rubidium dihydrogen phosphate [P2₁/m] by MACE-MPA-0 (machine-learned potential) => volume 14 Å³/atom; vs experimental value: volume 13.58 Å³/atom (diffraction)